* C₃Mo₂V (P-6m2): SevenNet-l3i5 (machine-learned potential) V/N 10.1 Å3/atom
* AsNb₂P₃Ta₂ (Pmm2), -2.4% uniaxial strain parallel to [100]: r²SCAN energy relative to the unstrained structure 8.067 meV per atom, σ_uniaxial (tensile > 0) -6.594 GPa
* BiSbSe₃ (Immm): PET-OMAD-S (machine-learned potential) frequency of the lowest Γ-point optical mode (negative values denote imaginary frequencies) -51.15 cm-1
* B27 SiTi: GGA-PBE density of states N(E) averaged over approximately EF ± 0.4 eV 0.386 states/eV per atom
* ordered Cd₀.₂Hg₀.₈S (R3m): MACE-MPA-0 (machine-learned potential) C44 12.85 GPa
* NaSe₂V (R-3m): GGA-PBEsol density 4.754 g/cm^3, mean distance to the closest neighbouring atom 2.649 angstrom, a-axis lattice constant 3.708 angstrom, c-axis lattice parameter 20.41 angstrom, avg. NN distance at the V site (6 neighbors) 2.553 angstrom [experiment: density = 4.63 g/cm³ (type II, NaCrS2 type, 300 K, X-ray density, X-ray diffraction), a = 3.735, c = 20.639 Å (type II, NaCrS2 type, 300 K, X-ray diffraction)]
* antifluorite K₂Se: GGA-PBEsol bulk modulus B0 17 GPa
* Te₂W, 2D form, biaxially strained in plane by +2%: HSEsol CBM depth below vacuum 3.74 eV
* rock-salt NbC (Fm-3m): GGA-PBE V/N 11.4 Å3/atom [experiment: volume = 11.16 Å³/atom (diffraction)]
* γ-CuTi (P4/nmm), at a pressure of 3 GPa: GGA-PBE frequency of the lowest Γ-point optical mode (negative values denote imaginary frequencies) 179.3 cm-1
* CGe₂Sn₃ (I-4m2), biaxial ε∥ = +2.25%, (001) plane: r2SCAN+rVV10 theoretical energy band gap 0.00 eV
* Sr2La2Cr4O11 (Cmmm): PBE+U net magnetic moment μ 0.00 μB/atom
* ordered GaTe₀.₅Se₀.₅ (P3m1), biaxial ε∥ = +1.6%, (0001) plane: PET-OMat-S+D3(BJ) (machine-learned potential) V/N 27.7 Å3/atom
* Sn4S5Se3 (Cm), +0.8% uniaxial strain along [100]: GGA-PBEsol a-axis lattice constant 12.87 angstrom, cell length b 7.533 angstrom, c-axis lattice parameter 7.377 angstrom, density 4.930 g/cm^3, mean distance to the closest neighbouring atom 2.610 angstrom, distance from tin to the closest atom in its first coordination shell 2.577 angstrom
* F₁₂LiRb₂V₃ (R-3m): PBE+U formation enthalpy -3.23 eV/atom
* CSi₃ (Cm): GGA-PBEsol density 3.050 g/cm^3, mean distance to the closest neighbouring atom 1.981 angstrom, a-axis lattice constant 20.09 angstrom, cell length b 2.755 angstrom, c-axis lattice parameter 5.812 angstrom, ∠(a, c) of the conventional cell 102.1 degrees
* Ga₃MnO₈Sr₂ (P2₁): r²SCAN net magnetic moment μ 0.29 μB/atom
* anatase-type O₂Zr: GGA-PBE (remark: without LO-TO splitting) top zone-centre optical mode 595 cm-1 [experiment: O2Zr (monoclinic, P21/c): highest zone-centre phonon = 757 cm⁻¹ (highest Raman-active mode, Raman spectroscopy)]
* Fe₃La₄Sn₈ (Pmm2): GGA-PBE net magnetic moment μ 0.12 μB/atom
* BiO₈SbV₂ (Imm2): r²SCAN maximum atom-resolved spin moment 1.150 μB
* SnSi3CGe3 (Cm): r²SCAN formation enthalpy 0.17 eV/atom
* BiSb3S6, sheet: LDA a-axis lattice constant 3.854 angstrom, cell length b 6.715 angstrom, mean distance to the closest neighbouring atom 2.640 angstrom, thickness d from the bottommost to the topmost atom 6.485 angstrom, distance from sulfur to the closest atom in its first coordination shell 2.536 angstrom, longest S bond length in the first coordination shell 2.969 angstrom
* LaO₆Y₃ (Pm): MACE-MPA-0 (machine-learned potential) bulk modulus B0 124 GPa
* CdO₄S (I-4): GGA-PBEsol density 3.249 g/cm^3, mean distance to the closest neighbouring atom 1.601 angstrom, a-axis lattice constant 5.289 angstrom, c-axis lattice parameter 7.617 angstrom, avg. NN distance at the Cd site (4 neighbors) 2.168 angstrom [experiment: CdO4S (orthorhombic, Pmn21): density = 4.691 g/cm³]